Task: estimate the LDA result for BC8 C.
Answer: calculated minimum vertical band gap 2.422 eV
As measured, C (diamond, Fd-3m) has a smallest direct gap of 7.3 eV.

Q: What does PBE give for Te substituting for Sb (site 1 of 4) in In2PSb (Pmm2) (12.5% Te)?
A: The calculated highest occupied to lowest unoccupied eigenvalue gap is 0.000 eV.

Task: estimate the PBEsol result for Sb substituting for Si in Zn2SiO4 (I-42d) (1 in 4).
Answer: unit-cell edge length a 7.097 angstrom, c-axis lattice parameter 6.640 angstrom, average of the 4 shortest interatomic distances from the doping site 1.976 angstrom and ΔV_atom/V_atom 5.022 %

Q: What does PBEsol give for substitutional fluorine on the oxygen site (FO) (next to 1 Mo) in ordered W₀.₅Mo₀.₅O₃ (P4/nmm, No. 129) (1 in 24)?
A: The unit-cell edge length a is 5.316 angstrom, the c-axis lattice parameter is 7.829 angstrom, the average distance from the impurity site to its closest neighbour is 1.995 angstrom and the ΔV_atom/V_atom is -0.798 %.

Task: estimate the SevenNet-0 (machine-learned potential) result for the Co-Ni-Cu compound CoNiCu (P3m1, No. 156) (remark: without LO-TO splitting).
Answer: highest-frequency Γ mode without LO–TO splitting 225 cm⁻¹

Task: estimate the PBE result for the neutral sulfur vacancy (VS) (site 2 of 3) in hexagonal alpha-Al₂S₃ (30-atom cell, Al-rich).
Answer: E_form 1.04 eV

Q: What does LDA give for ordered Si₀.₃₇₅Ge₀.₆₂₅ (P-43m, No. 215)?
A: The maximum zone-centre phonon frequency ω_max of the modelled cell is 405.5 cm⁻¹ and the enthalpy of mixing ΔH_mix with respect to pure Fd-3m silicon and Fd-3m germanium is 8.060 meV per atom.

Task: estimate the PBE+D3(BJ) result for Y₂C₂IBr (Cm, No. 8).
Answer: average interlayer spacing 10.09 angstrom

Task: estimate the r2SCAN result for substitutional aluminum on the germanium site (AlGe) in melilite-type ZnBa₂Ge₂O₇ (1 in 4).
Answer: unit-cell edge length a 8.394 angstrom, c-axis lattice parameter 5.519 angstrom, average of the 4 shortest interatomic distances from the doping site 1.757 angstrom and ΔV_atom/V_atom -0.451 %

Q: What does PBEsol give for Al₄Zr₂C₅ (aluminum zirconium carbide) (R-3m, No. 166)?
A: The density of states within about 0.4 eV of the Fermi energy is 0.172 states/eV per atom.

Task: estimate the PBEsol result for substitutional antimony on the silicon site (SbSi) in ordered Ge₁.₅Si₁.₅N₄ (P-6, No. 174) (1 in 6).
Answer: unit-cell edge length a 7.858 angstrom, c-axis lattice parameter 3.066 angstrom, average of the 4 shortest interatomic distances from the doping site 2.038 angstrom and ΔV_atom/V_atom 4.069 %

Task: estimate the LDA result for ZnSnO₂ (zinc tin oxide) (Cm, No. 8) (remark: doubtful: it includes the strain energy of another functional's geometry).
Answer: heat of formation -1.54 eV per atom

Q: What does PBEsol give for the (111) surface of Cu2O (Pn-3m) (9.7 Å film) (remark: doubtful: it includes the strain energy of another functional's geometry)?
A: The surface energy γ is 1.09 J m-2.

Task: estimate the PBEsol result for the (100) surface of In₂GaP₃ (indium gallium phosphide) (I-4m2, No. 119) (4.0 Å film).
Answer: E_vac − E_VBM 5.34 eV

Task: estimate the HSE06@PBE result for Na₂BrF (P4/mmm, No. 123).
Answer: calculated VBM–CBM gap 5.82 eV

Task: estimate the PBE result for the (11-20) surface of GeSiCSn (P3m1, No. 156) (7.5 Å film).
Answer: mean NN distance 2.059 angstrom, vertical distance between the film's topmost and bottommost nuclei 6.915 angstrom and closest atom–atom distance 1.778 angstrom

Q: What does PBEsol give for Ge₃SnSi₂N₈ (Pm, No. 6) (remark: doubtful)?
A: The orientationally averaged effective hole mass (harmonic average) is 1.792 m₀.

Q: What does r2SCAN give for substitutional bismuth on the tantalum site (BiTa) in a sheet of TaSnS₄ (tantalum tin sulfide) (1 in 6)?
A: The density of states within about 0.4 eV of the Fermi energy is 0.242 states/eV per atom.

Q: What does PBEsol give for Ni3Ga4 (C2/m)?
A: The minimum optical phonon frequency ω_min at the Γ point (imaginary modes negative) is 86.49 cm⁻¹.

Task: estimate the PET-OMat-S (machine-learned potential) result for ordered NiSi₀.₇₅Ge₀.₂₅ (Pm, No. 6).
Answer: transverse elastic wave velocity in the polycrystal 3.003 km s⁻¹ and elastic-constant Debye temperature TD 432.1 K

Q: What does LDA give for Au₃PS₃ (R3c, No. 161)?
A: The calculated VBM–CBM gap is 1.38 eV.

Q: What does r2SCAN give for ZnPb (P4/mmm) (remark: doubtful: the k-mesh, or the interpolation on it, may be too coarse)?
A: The density of states within about 0.4 eV of the Fermi energy is 0.416 states/eV per atom.

Task: estimate the PBE+D3 result for the (110) surface of GaP (gallium phosphide) (21.1 Å film) (remark: doubtful: it includes the strain energy of another functional's geometry).
Answer: surface energy γ 0.97 J m-2
As measured, the (110) surface of GaP (F-43m) has a surface energy of 1.5 J/m² (single crystal, (110) face, indentation bend fracture).

Task: estimate the PET-MAD-S 1.6 (machine-learned potential) result for In3PAsSb (Cm).
Answer: GH 24.39 GPa, Hill-averaged Young's modulus 63.51 GPa, Poisson's ratio from the Hill-averaged bulk and shear moduli 0.302, Vickers hardness (empirical model) 3.682 GPa, longitudinal sound velocity vl (polycrystalline) 4.000 km s⁻¹ and transverse elastic wave velocity in the polycrystal 2.129 km s⁻¹

Q: What does PBE give for ordered PbS₀.₂Se₀.₈ (Immm, No. 71) (remark: without LO-TO splitting)?
A: The highest-frequency Γ mode without LO–TO splitting is 180 cm⁻¹.

Q: What does PBE give for ScCuS₂ (scandium copper sulfide) (P3m1, No. 156)?
A: The mean atomic volume is 18.4 Å3/atom.
As measured, ScCuS2 (P3m1) has a volume of 18.40 Å³/atom (diffraction).

Task: estimate the PET-OMAD-S (machine-learned potential) result for Cu2S (P43212).
Answer: mean atomic volume 14.1 Å3/atom
In experiments on it, the volume is 15.02 Å³/atom (diffraction).

Q: What does RPBE give for the (001) surface of Al-Cu compound Al₂Cu (Immm, No. 71) (4.1 Å film)?
A: The work function φ is 4.33 eV.

Task: estimate the PBEsol result for the (11-20) surface of CuPt-ordered InAlP2 (R3m) (6.1 Å film).
Answer: E_vac − E_VBM 5.48 eV

Q: What does LDA give for NaCrO₂ (sodium chromium oxide) (C2/m, No. 12)?
A: The calculated largest Eg near the Fermi energy is 1.385 eV and the calculated highest occupied to lowest unoccupied eigenvalue gap is 1.385 eV.

Task: estimate the revPBE result for ordered CdSe₀.₇₅S₀.₂₅ (Pm-3m, No. 221) (remark: doubtful: it includes the strain energy of another functional's geometry).
Answer: energy of mixing ΔE_mix (reference states: CdS and CdSe, both in space group Fm-3m) 10.79 meV per atom

Q: What does PET-MAD-S 1.6+D3(BJ) (machine-learned potential) give for an isolated sheet of ordered SnSe₁.₅S₀.₅?
A: The average two-dimensional elastic modulus E2D is 60.95 N/m.